Ti17Sn (Pmmm), middle pair by LDA => density of states within about 0.4 eV of the Fermi level 1.193 states/eV per atom
Ti4Nb4Ir (I4/mmm) by HSE06 (remark: doubtful: it includes the strain energy of another functional's geometry) => energy of formation -0.2 eV per atom
Ga5Al2N7 (Imm2), As at the N position (site 4 of 4), 2.86% As by HISS => computed widest gap near the Fermi level 3.707 eV, computed gap between filled and empty levels 3.707 eV
Rh4CuZnGa2 (P4/mmm), In substituting for Ga (site 2 of 2), 1 in 8 by PET-OMAD-S (machine-learned potential) => substitution energy 1.0 eV
WPd2Pt6 (Immm) by EAM (force field) => transverse speed of sound in a polycrystal 1.633 km/s, elastic Debye temperature 222.2 K
YRh2Zn4 (P4_2/mnm) by PET-OMat-S (machine-learned potential) => bulk modulus 105 GPa
scheelite-type yttrium vanadate, Pt at the vanadium position, 1 in 4 by PBEsol => computed widest gap near the Fermi level 1.014 eV, computed gap between filled and empty levels 0.000 eV [experiment: undoped YVO4 (zircon, I41/amd): band gap = 3.8 eV (single crystal, optical absorption and reflectance)]
Gd2ZnO4 (C2/m), neutral O vacancy (site 3 of 4), 28-atom cell by SOGGA => net spin moment of the cell 56 μB, largest spin moment on one atom 6.783 μB
Ba4GaTaO8 (Cmmm), Rb at the Ba position (site 1 of 2), 25% Rb by PBEsol => net spin moment of the cell 1 μB, largest spin moment on one atom 0.285 μB
Sn3PtS4Se4 (Pm), Al at the Sn position (next to 3 S and 3 Se), 1 in 6 by HSE06+D3(BJ) (remark: doubtful: it includes the strain energy of another functional's geometry) => substitution energy -0.4 eV
Ta3W2Mo3 (100) (Immm), 6.4 Å film by EAM (force field) => surface energy 2.6 J/m²
Zr3Ti3Ge2Si (P-62m), (10-10) surface, 18.2 Å film by r2SCAN => surface energy 2.3 J/m²
MoO3-II (P21/m), Bi substituting for Mo, 1 in 8 by HSE06 => computed widest gap near the Fermi level 2.646 eV, computed gap between filled and empty levels 2.646 eV, net spin moment of the cell 1 μB, largest spin moment on one atom 0.909 μB [experiment: undoped MoO3 (Pnma): optical gap = 3.1 eV (commercial sample, approximate, optical absorption edge)]
VCr5 (Cmmm), (010) surface, 6.0 Å film by vdW-DF3-opt1 => density of states within about 0.2 eV of the Fermi level 1.258 states/eV per atom
copper(II) oxide (P4_2/mmc), Au at the Cu position, 1 in 16 by TM (remark: doubtful: it includes the strain energy of another functional's geometry) => substitution energy 1.4 eV
InGaAl6As6BiSb (Cm) by PBEsol => volume 25 Å³ per atom
tetragonal iron hemiboride, Ag at the Fe position, 1 in 16 by PBEsol => density of states within about 0.4 eV of the Fermi level 0.827 states/eV per atom, spin polarisation near the Fermi level -14.51 %, net spin moment of the cell 25.64 μB, largest spin moment on one atom 1.915 μB
HgZn4S2Te3 (Cm) by r2SCAN+SOC (remark: doubtful: it includes the strain energy of another functional's geometry) => energy of formation -0.6 eV per atom
Li8Pb3 (C2/m) by HISS => computed band gap 0.0 eV
Ti4AuInC2 (P-6m2) by HSE06 (remark: doubtful: it includes the strain energy of another functional's geometry) => energy of formation -0.8 eV per atom
LaYAuZn (P4mm), (110) surface, 10.2 Å film by PBEsol => surface energy 1.0 J/m²
YRhPtSi2 (I-4m2), neutral Si-on-Rh antisite, 25-atom cell, from the pure elements by r2SCAN => defect formation energy 2.3 eV
Sc3Pt2Al (C2/m), Cd at the Al position, 1 in 6 by r2SCAN+SOC (remark: doubtful: it includes the strain energy of another functional's geometry) => substitution energy 0.5 eV
KHgSe, (001) film, about 7 Å thick (on the ordered crystal's own axes), with Cs for the outermost K by LDA => computed band gap 1.0 eV
KFeAgF6 (C2), neutral F vacancy (site 1 of 3), 27-atom cell, from the pure elements by r2SCAN+rVV10 => defect formation energy 2.4 eV
Fr2Na3Br5 (010) (C2/m), 9.3 Å film by PBEsol => ionization potential 5.8 eV
Sn4GeS5Se5 (Cm), sheet, 1 layer by r2SCAN+rVV10 => computed band gap 1.0 eV
In4NP2As (Cm) by PET-MAD-S 1.6 (machine-learned potential) => lowest optical phonon at the zone centre (negative if imaginary) 56.02 cm⁻¹
CoAl12 (Im-3), (001) surface, 7.4 Å film by optPBE-vdW (remark: doubtful: the k-mesh, or the interpolation on it, may be too coarse) => density of states within about 0.2 eV of the Fermi level 0.505 states/eV per atom
CaAgGe2 (P21/m), (010) surface, 8.5 Å film by LDA => work function 4.2 eV
Y4SiSbTe2 (P2/m), neutral Te vacancy (site 1 of 2), 32-atom cell, from the pure elements by r2SCAN => defect formation energy 4.2 eV
Ag3MnF7, (010) film, about 11 Å thick (on the ordered crystal's own axes) by PBEsol => electron affinity 5.2 eV